Computed values

| formula | space group | case | method | remark | result | experiment |
|---|---|---|---|---|---|---|
| Co3 Ti2 Zr1 | P4/mmm, #123 | cell parameters taken from Hf₂ZrCo₃ | LDA | - | computed bandgap energy 0.0 eV | - |
| Ag2ZnSiS4 | I-4 | - | GGA-PBEsol | - | bulk modulus K 74 GPa | - |
| Bi1 La6 O6 Sb1 | Cm, #8 | - | r²SCAN | - | average volume per atom 22 Å3/atom | - |
| Cu1 Ga1 Mn2 | F4̄3m, #216 | - | GGA-PBEsol | - | enthalpy of formation 0.0 eV per atom | - |
| α-rhombohedral B | - | [112̄0] axis strained uniaxially by +1.6% | HSE06 | - | computed lowest direct band-gap energy E_dir 2.566 eV; m_h* (harmonic average over directions) 0.278 m₀; energy relative to the unstrained structure 2.402 meV/atom; σ (uniaxial, tension positive) 6.672 GPa | B (amorphous): smallest direct gap 1.38 eV (film, from spectral dependence of imaginary permittivity, optical constants); unstrained B (β-rhombohedral, R-3m): hole mass 1.8 m_e |
| Ag1 Co2 Ni5 | P2, #3 | (001) biaxial strain, ε = +1.5% | r²SCAN | - | average volume per atom 12 Å3/atom | - |
| Hf1 S6 Ta1 Zr1 | P3m1, #156 | external pressure of 1 GPa | r2SCAN+D3(BJ) | - | unit-cell parameter a 3.537 angstrom; c-axis length 17.27 angstrom; calculated density 5.706 g cm⁻³; mean nearest-neighbour distance 2.515 angstrom; minimum first-shell distance around Hf 2.512 angstrom; d_max from Hf to its first coordination shell 2.515 angstrom | - |
| C₁₄H₁₄N₄O₄ | P1̄, #2 | external pressure of 2 GPa | rVV10 | without LO-TO splitting | top zone-centre optical mode 3160 cm^-1 | - |
| Ti2Fe3Al | P4/mmm | +2% uniaxial strain along [001] | PET-OMat-S (machine-learned potential) | - | average volume per atom 13 Å3/atom | - |
| L12 TiRh₃ | - | - | HSE06 | - | density of states within about 0.2 eV of the Fermi energy 0.546 states/eV per atom; average Fermi velocity 6.196 10⁵ m/s | - |
| In1 Sr1 | R3̄m, #166 | initially R3̄m | r²SCAN | - | Θ_D (elastic) 182.8 K | - |
| Al2 Mg1 O6 Pb1 | R3, #146 | cell parameters taken from MgAl₂GeO₆ | GGA-PBEsol | - | Voigt–Reuss–Hill shear modulus 122.7 GPa; VRH-averaged elastic modulus E 318.9 GPa; elastic modulus C11 478.9 GPa; elastic modulus C12 235.6 GPa; elastic modulus C13 164.7 GPa | - |
| Co4 La3 Lu1 Sn2 | Amm2, #38 | - | BEEF-vdW | - | density of states within about 0.2 eV of the Fermi energy 1.018 states/eV per atom; spin polarisation near the Fermi level -27.61 %; largest single-site spin moment (m_max) 0.820 Bohr magnetons | - |
| Zr2VN3 | Immm | +1% uniaxial strain along [100] | r²SCAN | - | density of states within about 0.2 eV of the Fermi energy 0.349 states/eV per atom; spin polarisation near the Fermi level 31.43 %; largest single-site spin moment (m_max) 1.984 Bohr magnetons | - |
| K1 Lu1 O2 | R3̄m, #166 | - | GGA-PBEsol | - | average volume per atom 18 Å3/atom | - |
| Al2 Ge2 K1 Na1 | P4mm, #99 | - | GGA-PBEsol | - | Voigt–Reuss–Hill shear modulus 9.61 GPa; VRH-averaged elastic modulus E 25.90 GPa; elastic modulus C11 51.41 GPa; elastic modulus C12 48.20 GPa; elastic modulus C13 14.93 GPa; elastic modulus C33 28.20 GPa | - |
| Mo1 Re1 Te4 | P6̄m2, #187 | - | r²SCAN | doubtful: it includes the strain energy of another functional's geometry | enthalpy of formation -0.1 eV per atom | - |
| C₁₃H₁₆Ru | P2₁2₁2₁, #19 | - | HSE06+D3 | - | conduction-band effective mass 3.55 m₀ | - |
| Pt2 Se8 V1 Zr1 | P2/m, #10 | - | rVV10 | - | density of states within about 0.4 eV of the Fermi energy 0.436 states/eV per atom; spin polarisation near the Fermi level 40.31 %; largest single-site spin moment (m_max) 1.342 Bohr magnetons | - |
| Cu1 F8 Mg2 Sr1 | Cmmm, #65 | - | PBEsol+DMFT | - | computed bandgap energy 6.9 eV | - |
| C₇H₈P₄Te | P2₁, #4 | - | HSE06+D3(BJ) | - | computed bandgap energy 0.8 eV | - |
| Ge1 O8 Si1 Zr2 | I4̄, #82 | - | HSE06@PBE | - | computed bandgap energy 6.2 eV | - |
| Mo1 Se6 W2 | P6̄m2, #187 | - | r2SCAN+D3(BJ) | - | m_h* (harmonic average over directions) 0.909 m₀ | - |
| Co3 Cr2 Mn1 | C2/m, #12 | cell parameters taken from MnPt₂Co₃ | HISS | doubtful: the cell isn't fully relaxed | density of states within about 0.2 eV of the Fermi energy 0.361 states/eV per atom; spin polarisation near the Fermi level -26.20 %; largest single-site spin moment (m_max) 4.327 Bohr magnetons | - |
| Ba2La2ZnW2O12 | R-3 | - | CHGNet 0.3.0 (machine-learned potential) | without LO-TO splitting | top zone-centre optical mode 746 cm^-1 | - |
| Al2S3 | C2/c | - | r²SCAN | - | mean distance between the sulfur site and the 4 closest atoms 2.422 angstrom | - |
| As2 Ga3 P1 | C2/c, #15 | - | BEEF-vdW | - | computed bandgap energy 0.0 eV | - |
| WSe2 | P-6m2 | at 4 GPa | DD-r2SCANH | - | computed bandgap energy 1.6 eV | WSe2 (P-6m2): optical gap 1.66 eV (film, 1 layer, 300 K, micro-photoluminescence) |
| Al1 As2 Ga5 P4 | Cm, #8 | - | PET-OMat-S (machine-learned potential) | - | bulk modulus K 71 GPa | - |
| Mo5 Ni2 Ru3 | Cm, #8 | - | GGA-PBEsol | - | lowest zone-center optical phonon frequency (negative if imaginary) -88.59 cm^-1 | - |
| W3ZrS6Te2 | Imm2 | - | r2SCAN+rVV10 | - | density of states within about 0.4 eV of the Fermi energy 0.372 states/eV per atom | - |
| Mo1 Pt2 Se5 Te1 | Cm, #8 | [010] axis strained uniaxially by +1.5% | HSE06 | - | computed lowest direct band-gap energy E_dir 0.472 eV | - |